Simulation summary

formula & space group & system & experimental value & method & E$_{form}$ [eV/atom] \\
\hline
Ta$_5$Mo$_2$As$_2$ & I4/mmm & - & - & r2SCAN+rVV10 & -0.4 \\
KW4N6 & P-6m2 & - & - & DFT (r2SCAN) & -0.5 \\
TlIn$_3$O$_3$(OH)$_5$F & Pmn2$_1$ & - & - & HSE06+D3 & -1.4 \\
V$_2$O$_5$ & Fdd2 & - & V2O5 (Pmmn): formation enthalpy = -373 kcal/mol (298 K) & r2SCAN+U & -2.2 \\
half-Heusler LiZnN & - & - & formation enthalpy = -137 kJ/mol (powder, high-temperature oxide melt drop solution calorimetry) & DFT (r2SCAN) & -0.4 \\
NaCl-type SrSe & - & NSP calculation & SrSe (Fm-3m): formation enthalpy = -385.8 kJ/mol (298 K) & DFT (r2SCAN) & -2.4 \\
Ca$_2$TiSn(SO$_4$)$_6$ & R3 & - & - & r2SCANh & -1.9 \\
Hf$_{24}$Si$_7$PoO$_{64}$ & C2 & - & - & DFT (r2SCAN) & -3.5 \\
Ti$_2$SiB$_2$ & P-6m2 & - & - & DFT (r2SCAN) & -0.9 \\
HgGaS$_2$Cl & I-42d & - & - & r2SCAN+rVV10 & -0.7 \\
Zr$_4$Ni$_2$N & Fd-3m & - & - & DFT (r2SCAN) & -0.8 \\
LiCd$_2$Al$_5$Te$_{10}$ & I-4 & - & - & r2SCAN+rVV10 & -0.6 \\
Cu$_3$Si$_4$O$_{10}$(OH)$_2$ & C2/c & - & - & r2SCAN+U+rVV10 & -2.1 \\
Au$_3$InSb$_2$ & I4/mmm & - & - & DFT (r2SCAN) & -0.1 \\
Ca$_2$Pd$_2$Ga & C2/c & - & - & DFT (r2SCAN) & -0.8 \\
Hf$_7$AgGa$_2$ & P4/mmm & - & - & DFT (r2SCAN) & -0.2 \\
Hf$_5$O$_9$F$_2$ & P2$_1$ & - & - & DFT (r2SCAN) & -3.8 \\
CaInN & Cmcm & - & - & r2SCAN+rVV10 & -0.8 \\
Zr$_5$Ge$_3$ & P6$_3$/mcm & - & - & DFT (r2SCAN) & -0.9 \\
RbBaTa2Nb3O9 & P4mm & - & - & DFT (r2SCAN) & -2.7 \\
Mn$_{23}$O$_{42}$(AsO$_4$)$_2$ & R-3 & - & - & r2SCAN+U+rVV10 & -1.7 \\
Cs3Ir4P4 & I4/mmm & - & - & r2SCAN+rVV10 & -0.7 \\
CuF$_3$ & Fd-3m & - & - & r2SCAN+U & -1.5 \\
rhombohedral lithium zinc vanadate & R3 & - & - & DFT (r2SCAN) & -2.3 \\
La5Se4S4 & I-4 & - & - & r2SCAN+rVV10 & -2.3 \\
AlTa$_2$O$_6$ & Cmmm & - & - & DFT (r2SCAN) & -3.1 \\
KAlSe2 & I4/mcm & - & - & DFT (r2SCAN) & -1.3 \\
HgCd$_3$Te$_4$ & I-42m & - & - & r2SCAN+rVV10 & -0.4 \\
Mg3ZnSc8Se16 & P-4m2 & - & - & DFT (r2SCAN) & -1.8 \\
Pr2TbTaN4 & C2/c & - & - & DFT (PBEsol) & -1.5 \\
LaGaN & Cmcm & - & - & r2SCAN+rVV10 & -1.2 \\
LiCd2Zn2AlS6 & I-42d & - & - & r2SCAN+rVV10 & -1.1 \\